## AgS in F-43m
DFT (PBE) results
remark: without LO-TO splitting
highest optical phonon frequency at Γ: 193 cm-1

## InAlN2 in R3m
PET-OMat-S (machine-learned potential) results
remark: without LO-TO splitting
highest optical phonon frequency at Γ: 703 cm-1

## Al2InGaSe6 in P-6m2
MACE-MPA-0+D3(BJ) (machine-learned potential) results
remark: without LO-TO splitting
highest optical phonon frequency at Γ: 319 cm-1

## Y4Bi3Sb in Pm-3m, +1.5% shear strain between [110] and [001]
r2SCAN meta-GGA results
remark: without LO-TO splitting
highest optical phonon frequency at Γ: 151 cm-1

## NaAsNF in R3m
PBE+D3(BJ) results
remark: without LO-TO splitting
highest optical phonon frequency at Γ: 560 cm-1

## VCo4Si10 in I4/mmm
MACE-MPA-0 (machine-learned potential) results
remark: without LO-TO splitting
highest optical phonon frequency at Γ: 377 cm-1

## 2H-SiGe, -4.5% uniaxial strain along [11-20]
PET-OMAD-S (machine-learned potential) results
remark: without LO-TO splitting
highest optical phonon frequency at Γ: 412 cm-1
measured: Si0.5Ge0.5 (diamond-type random alloy, Fd-3m): highest zone-centre phonon 490 cm⁻¹ (film, 300 K, Raman scattering)

## Pb4HgSeTe4 in R3m
PET-OMat-S (machine-learned potential) results
remark: without LO-TO splitting
highest optical phonon frequency at Γ: 123 cm-1

## W2NbC3 in P-3m1
MACE-MPA-0 (machine-learned potential) results
remark: without LO-TO splitting
highest optical phonon frequency at Γ: 522 cm-1

## Cd2PI in R3m
PBE+D3(BJ) results
remark: without LO-TO splitting
highest optical phonon frequency at Γ: 300 cm-1

## β-gallium(II) sulfide in P63/mmc, +3% biaxial strain in the (0001) plane
DFT-LDA results
remark: without LO-TO splitting
highest optical phonon frequency at Γ: 349 cm-1
measured: unstrained GaS (β, P63/mmc): highest zone-centre phonon 359.9 cm⁻¹ (298 K, A1g mode, Raman)

## B20 ruthenium monosilicide
SevenNet-0 (machine-learned potential) results
remark: without LO-TO splitting
highest optical phonon frequency at Γ: 304 cm-1